Calculated properties

r2SCAN predicts that the point defect Ga_Ni^0 (site 2 of 3) in La2Ni4InGa3 (space group P-4m2) (30-atom cell, from the pure elements) has a defect formation energy of -0.11 eV.
HSE06 predicts that magnesium telluride (space group P42/mnm) (remark: doubtful: the cell is unstable against strain in DFT) has an elastic constant C44 of 10.93 GPa and a Poisson's ratio (Hill average) of 0.414.
HSE06 predicts that the (110) surface of Sc4RuPd3 (space group P4/mmm) (11.3 Å film) (remark: doubtful) has a density of states within about 0.2 eV of the Fermi level of 0.517 states/eV per atom.
PET-OMAD-S (machine-learned potential) gives the (110) face of IrRh2Pt (space group P4/mmm) (9.6 Å film) a surface energy of 2.65 J/m².
mBEEF gives Pd substituting for Rh in AgRhF4 (space group P21/c) (1 in 4) a calculated gap between filled and empty levels of 0.105 eV.
PBEsol predicts that As substituting for P in UPTe (space group I4/mmm) (1 in 10) has a density of states within about 0.4 eV of the Fermi level of 2.021 states/eV per atom, a spin polarisation near the Fermi level of 64.29 %, a net spin moment of the cell of 15.28 μB and a largest spin moment on one atom of 1.399 μB.
MS-B86bl predicts that the point defect Zn_Pt (site 2 of 2) in Fe3C-type Pt3Si (1 in 24) (remark: doubtful: it includes the strain energy of another functional's geometry) has a substitution energy of 0.44 eV.
HSE06 gives Sb substituting for As in chalcopyrite MgSiAs2 (space group I-42d) (1 in 32) a calculated widest gap near the Fermi level of 1.770 eV and a calculated gap between filled and empty levels of 1.770 eV. In the lab, undoped MgSiAs2 (I-42d) shows an optical gap of 1.83 eV (at an unstated temperature).
evGW0@r2SCAN gives W substituting for Hf in HfO2 (space group Pca21) (1 in 8) a calculated gap between filled and empty levels of 3.025 eV.
MACE-MPA-0 (machine-learned potential) gives ScNi4Pt (space group Cmmm) a shear modulus (Hill average) of 74.11 GPa, a Young's modulus (Hill average) of 193.5 GPa, a highest zone-centre vibration of the computed cell of 323.5 cm⁻¹, a Poisson's ratio (Hill average) of 0.306, a longitudinal speed of sound in a polycrystal of 5.283 km/s and a transverse speed of sound in a polycrystal of 2.795 km/s.
HSE06 gives a sheet of InSbS4 (space group P2/m) (1 layer) an ionization potential of 7.00 eV.
PBEsol gives Mg2FeTaO6 (space group R3) (remark: not the ground state) a largest spin moment on one atom of 3.815 μB.
r2SCAN+SOC gives the (101) face of BaRuP (space group P4/nmm) (3.7 Å film) a density of states within about 0.2 eV of the Fermi level of 1.031 states/eV per atom.
HSE06+D3(BJ) gives the point defect I_Te in Sn3S3Se2Te (space group P1) (1 in 4) a calculated widest gap near the Fermi level of 0.707 eV and a calculated gap between filled and empty levels of 0.000 eV.
r2SCAN gives the (100) face of Ga2BiSbO8 (space group Cmmm) (9.7 Å film) a surface energy of 1.89 J/m².
HSEsol gives the point defect V_Pt^0 (site 1 of 4) in Pt4NiCuAl9 (space group Cm) (45-atom cell) a density of states within about 0.4 eV of the Fermi level of 0.349 states/eV per atom.
LDA predicts that the (100) face of KLiZnTe2 (space group C2/m) (6.0 Å film) has a calculated band gap of 1.51 eV.
HSE03 predicts that the (100) face of ZrIrCu (space group Cmcm) (6.3 Å film) has a density of states within about 0.2 eV of the Fermi level of 0.510 states/eV per atom.
r2SCAN gives the point defect V_I^0 in CsICl6 (space group R-3m) (32-atom cell) (remark: doubtful: the cell's symmetry or starting geometry may have kept it from a lower structure) a net spin moment of the cell of 5 μB and a largest spin moment on one atom of 0.754 μB.
DD-r2SCANH gives Rh substituting for Ta in Ta2O5 (space group Pmmn) (12.5% Rh) a calculated widest gap near the Fermi level of 2.377 eV, a calculated gap between filled and empty levels of 2.377 eV, a net spin moment of the cell of 2 μB and a largest spin moment on one atom of 0.875 μB. Experimentally, undoped Ta2O5 (phase not stated) has a band gap of 3.9 eV.
SOGGA predicts that HfTa3V8 (space group P3m1) has a density of states within about 0.4 eV of the Fermi level of 1.231 states/eV per atom.
r2SCAN predicts that the (100) face of Ag8Cu (space group P-1) (9.4 Å film) has a mean distance to the nearest neighbour of 2.749 Å, a distance between the film's outermost nuclei of 8.608 Å and a shortest distance between two atoms of 2.699 Å.
PBEsol gives gadolinia (space group C2/m) a density of 8.677 g/cm³, a mean distance to the nearest neighbour of 2.298 Å, a lattice constant a of 6.415 Å, a lattice constant b of 3.707 Å, a lattice constant c of 5.834 Å and a β of the conventional cell of 90.04 °. As measured, Gd2O3 (Ia-3) has a density of 7.61 g/cm³.
r2SCAN predicts that the point defect Ga_Zn (site 1 of 2) in MgZn4O5 (space group Immm) (1 in 20) has a lattice constant a of 3.023 Å, a lattice constant b of 4.261 Å, a lattice constant c of 15.11 Å, a mean distance from the doped site to its 6 nearest neighbours of 2.029 Å and a change in volume per atom of 0.968 %.